Calculated properties

defect chalcopyrite Al$_{2}$ZnTe$_{4}$; r2SCAN+rVV10; net magnetization: 0.00 Bohr magnetons per atom
SnZnAsP (space group #9); r2SCAN+rVV10; modulus of rigidity (G): 39 GPa; elastic modulus: 100 GPa
HfTiC2 (space group I41/amd); r2SCAN meta-GGA; enthalpy of formation: -0.97 eV per atom
InGeSe$_{3}$ (space group #148); r2SCAN+rVV10; density ρ: 5.52 g/cm³; formation energy with respect to competing phases: -44 meV per atom; cohesive energy of the solid: 3.48 eV per atom
Mo$_{4}$BaSb$_{2}$O$_{16}$ (space group #15); HSE06 hybrid DFT; theoretical band-gap energy: 3.52 eV
Ga$_{2}$Si$_{2}$O$_{7}$ (space group #15); r2SCAN meta-GGA; density ρ: 4.20 g/cm³; formation energy with respect to competing phases: 27 meV per atom; cohesive energy of the solid: 5.71 eV per atom
Mg5Te4Se (space group I4/mmm); HSE06 hybrid DFT; theoretical band-gap energy: 1.26 eV
Ni$_{4}$Cu$_{3}$TmO$_{12}$ (space group #204); r2SCAN meta-GGA; enthalpy of formation: -1.31 eV per atom
V$_{2}$Si$_{2}$O$_{7}$ (space group #2); HSE06 hybrid DFT; mean atomic volume: 10.7 Å3/atom
scheelite-type KIO$_{4}$ (001); r2SCAN meta-GGA; γ$_{surf}$: 0.22 J m⁻²
Ga$_{2}$Co$_{5}$Mn (112) (space group #123); r2SCAN meta-GGA; electron work function: 4.63 eV
HfSc$_{4}$N$_{4}$ (space group #87); r2SCAN meta-GGA; enthalpy of formation: -1.90 eV per atom
MoZn$_{3}$N$_{4}$ (space group #31); r2SCAN meta-GGA; enthalpy of formation: -0.36 eV per atom
SnGa$_{4}$Sb$_{2}$Se (space group #82); r2SCAN+rVV10; modulus of rigidity (G): 31 GPa; elastic modulus: 78 GPa
TaTi$_{5}$N$_{6}$ (space group #12); r2SCAN meta-GGA; enthalpy of formation: -1.81 eV per atom
Ni$_{9}$O$_{10}$ (120) (space group #2); r2SCAN meta-GGA; γ$_{surf}$: 1.12 J m⁻²
Co$_{3}$Mn$_{2}$Si (space group #194); r2SCAN meta-GGA; enthalpy of formation: -0.27 eV per atom
Pt$_{3}$Se$_{4}$ (space group #166); rev-vdW-DF2; net magnetization: 0.00 Bohr magnetons per atom
BaGaSi5O2N7 (space group P1); r2SCAN meta-GGA; mean atomic volume: 12.4 Å3/atom
Al$_{9}$Co$_{3}$Nd$_{2}$ (space group #63); r2SCAN meta-GGA; density ρ: 5.21 g/cm³; formation energy with respect to competing phases: 24 meV per atom; N(E$_{F}$): 0.45 per eV per atom
Ni$_{7}$Ge$_{4}$ (100) (space group #44), no spin; r2SCAN meta-GGA; electron work function: 4.92 eV
LaCoAl4 (space group Cmcm); r2SCAN meta-GGA; K$_{0}$: 87 GPa
paramontroseite VO2 (space group Pnma); r2SCAN meta-GGA; mean atomic volume: 10.6 Å3/atom [lab value: volume 11.21 Å³/atom (diffraction)]
Pd$_{15}$Th$_{4}$Ca (space group #123); r2SCAN meta-GGA; enthalpy of formation: -0.90 eV per atom
HfAgRbTe$_{3}$ (space group #11); r2SCAN+rVV10; density ρ: 6.57 g/cm³; formation energy with respect to competing phases: -17 meV per atom; cohesive energy of the solid: 3.94 eV per atom
AlFeLiH$_{6}$ (space group #173); r2SCAN, under hydrostatic pressure; bulk modulus K under hydrostatic loading: 40 GPa
Mn3Al2B2 (space group Cmmm); PBEsol+DMFT at 600 K with a fixed double counting; magnetic-ion character at the poorer band edge in DMFT, set to 0 if gapless or if a wide band determines the gap: 0.00 %
L21 GaMnCo$_{2}$; r2SCAN+DMFT at 600 K with a fixed double counting, paramagnetic; paramagnetic DMFT band gap: 0.0 eV; largest unscreened (instantaneous) local moment along one axis within DMFT: 3.48 μ_B; largest dynamically screened local magnetic moment along a single axis in the paramagnetic phase (DMFT): 3.26 μ_B [lab value: band gap 0 eV (a metal, no gap)]
P$_{2}$Cl$_{4}$ (100) (space group #14); r2SCAN+rVV10; γ$_{surf}$: 0.10 J m⁻²
Al2SbAs (space group I-42d); AFQMC on cohesion (with the RPA's size correction); E$_{coh}$ (AFQMC): 3.675 eV per atom; ratio of the correlation contribution to the total cohesive energy: 44 %
IrGe (space group #62); r2SCAN meta-GGA; modulus of rigidity (G): 70 GPa; elastic modulus: 186 GPa
FeCoB (space group Fmmm), (113) surface; r2SCAN meta-GGA; γ$_{surf}$: 2.64 J m⁻²